DFT results

| formula | symmetry | case | method | remark | result | observed |
|---|---|---|---|---|---|---|
| LiO2Cl | Cmcm | at a pressure of 1 GPa | GW (G₀W₀@HSE06) | - | theoretical smallest valence-to-conduction band gap at the same k-point 7.730 eV | - |
| Mg3ZnO4 | Imm2 | - | RS-DDH | - | theoretical smallest valence-to-conduction band gap at the same k-point 5.642 eV | - |
| HgSiF6 | R-3 | - | r²SCAN+rVV10 | - | theoretical smallest valence-to-conduction band gap at the same k-point 3.987 eV | - |
| PbCdSe2 | R-3m | - | HSE06 | - | theoretical smallest valence-to-conduction band gap at the same k-point 1.314 eV | - |
| Mg5SSeTe3 | R3m | - | r2SCAN | - | theoretical smallest valence-to-conduction band gap at the same k-point 2.298 eV | - |
| Y4S2TeSeH4 | C2/m | - | HSE06 | - | theoretical smallest valence-to-conduction band gap at the same k-point 2.718 eV | - |
| GaAl2PAs2 | P3m1 | - | PBEsol+D3(BJ) | - | theoretical smallest valence-to-conduction band gap at the same k-point 1.545 eV | - |
| Mg2V2O7 | C2/m | - | HSE06 | - | theoretical smallest valence-to-conduction band gap at the same k-point 4.351 eV | - |
| Ba2BN2Br | R-3m | fixed Ba2BN2Cl cell | HSE06 | - | theoretical smallest valence-to-conduction band gap at the same k-point 4.041 eV | - |
| Sr2MgS3 (strontium magnesium sulfide) | P-3m1 | - | HSE06 | - | theoretical smallest valence-to-conduction band gap at the same k-point 4.074 eV | - |
| CsRbCaBrI3 | Imm2 | on the lattice of CsRbCaClI3 | DD-RSH-CAM | - | theoretical smallest valence-to-conduction band gap at the same k-point 6.454 eV | - |
| ZrSnO4 (zirconium tin oxide) | I-4m2 | biaxially strained by +1.6% in the (001) plane | PBEsol | - | theoretical smallest valence-to-conduction band gap at the same k-point 3.383 eV | - |
| HfZr3F8 (hafnium zirconium fluoride) | R3m | - | r²SCAN+D3(BJ) | - | theoretical smallest valence-to-conduction band gap at the same k-point 1.974 eV | - |
| ZnCdSn2P2As2 | C2 | +2% uniaxial strain along [001] | HSE06 | - | theoretical smallest valence-to-conduction band gap at the same k-point 0.834 eV; elastic strain energy 1.875 meV atom⁻¹; axial stress under uniaxial loading (tensile positive) 1.210 GPa | - |
| Li3SeH | Pm-3m | - | r²SCANh | - | theoretical smallest valence-to-conduction band gap at the same k-point 5.445 eV | - |
| SrPb3O4 (strontium lead oxide) | I4mm | - | PBEsol+D3(BJ) | - | theoretical smallest valence-to-conduction band gap at the same k-point 2.312 eV | - |
| Zn2GeSeS3 | Cm | - | PBEsol+D3 | - | theoretical smallest valence-to-conduction band gap at the same k-point 1.913 eV | - |
| BeAg2TiSe4 (beryllium silver titanium selenide) | I-4 | at a pressure of 1 GPa | CAM-B3LYP | - | theoretical smallest valence-to-conduction band gap at the same k-point 5.117 eV | - |
| Cu2Ga2Se3Te | C2 | - | PBEsol | doubtful: the gap is so narrow that the bands may be crossed or inverted | theoretical smallest valence-to-conduction band gap at the same k-point 0.143 eV | - |
| MgHgZn2Se4 | P3m1 | - | HSE03 | - | theoretical smallest valence-to-conduction band gap at the same k-point 1.138 eV; harmonic average of the effective mass of holes over crystal directions 0.327 m_0 | - |
| K3NaSe2 (potassium sodium selenide) | P-4m2 | - | HSEsol | - | theoretical smallest valence-to-conduction band gap at the same k-point 2.898 eV | - |
| 3R β-CuCNS | R3m | +2% strain along the [11-20] axis, no transverse cell relaxation | r2SCAN | - | theoretical smallest valence-to-conduction band gap at the same k-point 2.736 eV | CuCNS (rhombohedral beta-CuCNS, R3m): smallest direct gap 3.84 eV (film, UV-vis absorption) |
| AlB2P2As | Imm2 | - | HSE06 | - | theoretical smallest valence-to-conduction band gap at the same k-point 1.045 eV | - |
| ZnAl4As4S | R3m | - | HSE06 | - | theoretical smallest valence-to-conduction band gap at the same k-point 2.312 eV | - |